Benchmark for EuCo2Si2 (I4/mmm)

Lattice constant a
- calculated, PBE: 3.915 Å
- calculated, PBEsol: 3.862 Å
- expt.: 3.913 Å (30 K, synchrotron powder diffraction)
- expt.: 3.922 Å (300 K, synchrotron powder diffraction)

Debye temperature
- calculated, PBEsol: 468.9 K
- calculated, SevenNet-l3i5 (machine-learned potential): 385.7 K
- calculated, r²SCAN: 466 K
- expt.: 332 K (single crystal, calorimetric, low-temperature specific heat)

Band gap
- calculated, PBE: 0.00 eV
- calculated, LDA (VWN): 0.00 eV
- calculated, v2-sregTM: 0.00 eV
- calculated, optB86b-vdW+U: 0.00 eV
- calculated, HSE06: 0.00 eV
- calculated, HSE12: 0.00 eV
- calculated, PBEsol: 0.00 eV
- calculated, r²SCAN: 0.00 eV
- expt.: 0 eV (a metal, no gap)

Lattice constant c
- calculated, PBE: 10.04 Å
- calculated, PBEsol: 9.911 Å
- expt.: 9.825 Å (30 K, synchrotron powder diffraction)
- expt.: 9.836 Å (300 K, synchrotron powder diffraction)